## hexagonal ordered Ta0.25Nb0.75N (P-6m2, hexagonal)
DFT (PBEsol) results
density of electronic states g(E) within roughly 0.4 eV on either side of the Fermi level: 0.114 states/eV per atom

## hawleyite (CdS), (110) surface, d_slab = 12.5 Å
PW91 results
conduction band minimum below the vacuum level: 4.56 eV
observed: CdS (P63mc): electron affinity 4.8 eV (single crystal, photoemission)

## Ba3Zr2SnO9 (P-3m1)
DFT (PBEsol) results
formation enthalpy: -3.04 eV/atom

## trigonal ordered HgSe0.5Te0.5 (P3m1, trigonal), (11-20) surface, d_slab = 9.1 Å
DFT (PBE) results
E_vac − E_VBM: 5.31 eV